DFT results

[DFT (PBEsol)] CaHfIrZn(1 1 0) surface (F-43m, no. 216), 4.7 Å film: surface energy = 0.83 J/m²
[AM05] tantalum pentoxide (Cmmm, no. 65), N_O center (site 3 of 3), 20% N: calculated widest gap near the Fermi level = 1.552 eV, calculated gap between filled and empty levels = 0.000 eV; vs observed: undoped Ta2O5 (phase not stated): band gap = 4.0 eV (approximate)
[DFT (PBEsol)] NaSi2N3(1 1 0) surface (Cmc21, no. 36), 14.3 Å film: electron affinity = 1.29 eV
[DFT (r2SCAN)] HfGa(11-20) surface (P-6m2, no. 187), 6.2 Å film: work function = 3.23 eV
[DFT (LDA)] Al2AsP(11-20) surface (P3m1, no. 156), 5.9 Å film: calculated smallest direct gap = 1.363 eV
[PBE+D3(BJ)] CsCl-type CsBr (Pm-3m), (110) surface, 9.0 Å film: calculated smallest direct gap = 4.021 eV; vs observed: bulk CsBr (Pm-3m): band gap = 7.5 eV (mean value)
[DFT (r2SCAN)] Nb2WV3C3 (R3): density = 8.454 g/cm³, mean distance to the nearest neighbour = 2.074 Å, lattice constant a = 5.199 Å, lattice constant c = 14.06 Å, mean distance from Nb to its 3 nearest neighbours = 2.181 Å, mean distance from W to its 3 nearest neighbours = 2.121 Å
[hybrid DFT (HSE06)] TiSiN2O(0 1 0) surface (Cc, no. 9), 8.7 Å film: ionization energy = 5.95 eV
[DFT (PBEsol)] chalcopyrite lithium indium diselenide: formation energy = -0.84 eV per atom
[HSE06@PBE] antimony trisulfide (R-3m, no. 166), two-dimensional crystal, 1 layer: ionization energy = 6.05 eV
[DFT (PBEsol)] zinc germanium nitride (R3m, no. 160), Ag_Zn center, 1 in 7: lattice constant a = 3.187 Å, lattice constant c = 15.98 Å, mean distance from the doped site to its 4 nearest neighbours = 2.158 Å, change in volume per atom = 1.622 %
[HSE06@PBE] Al2CS(11-20) surface (R3m, no. 160), 6.9 Å film: calculated band gap = 1.98 eV
[rev-vdW-DF2] Ga3AlIn2Sb6 (Cm) (remark: doubtful: it includes the strain energy of another functional's geometry): formation energy = 0.03 eV per atom
[HSE06@PBE] thallium gallium telluride(1 0 1) surface (I4/mcm, no. 140), 7.9 Å film: electron affinity = 3.69 eV
[DFT (PBE)] HfMoC2 (P-3m1, no. 164), Zr_Hf center, 1 in 9: lattice constant a = 3.156 Å, lattice constant c = 5.549 Å, mean distance from the doped site to its 6 nearest neighbours = 2.354 Å, change in volume per atom = 0.181 %
[r²SCAN+SOC] Hg2Zn8SeS5Te4 (R3m, no. 160) (remark: doubtful: it includes the strain energy of another functional's geometry): formation energy = -0.56 eV per atom
[DFT (PBEsol)] InGaAl2N4 (P-42m, no. 111), Si_N center, 1 in 16: lattice constant a = 4.630 Å, lattice constant c = 4.624 Å, mean distance from the doped site to its 4 nearest neighbours = 2.322 Å, change in volume per atom = 4.745 %
[SevenNet-0 (machine-learned potential)] cementite-type Pd3P: volume = 14.9 Å³ per atom; vs observed: volume = 14.35 Å³/atom (diffraction)
[DFT (PBEsol)] MgCd3O4 (Pm-3m): bulk modulus = 141 GPa
[DFT (PBE)] TiMoN2(10-10) surface (P-3m1, no. 164), 7.3 Å film: work function = 3.88 eV
[DFT (LDA)] SnGeSi4 (Imm2), (010) surface, 8.0 Å film, hydrogen-capped: ionization energy = 4.44 eV
[DFT (LDA)] InAlO3 (R32, no. 155): shear modulus (Hill average) = 95.64 GPa, Young's modulus (Hill average) = 250.0 GPa, elastic constant C11 = 379.4 GPa, elastic constant C12 = 182.5 GPa
[DFT (r2SCAN)] ScBiO3 (R3c, no. 161), Pb_Sc center, 1 in 6: lattice constant a = 5.829 Å, lattice constant c = 14.54 Å, mean distance from the doped site to its 6 nearest neighbours = 2.337 Å, change in volume per atom = 3.335 %
[WC] HfWO4 (Pmmm, no. 47): formation energy = -2.68 eV per atom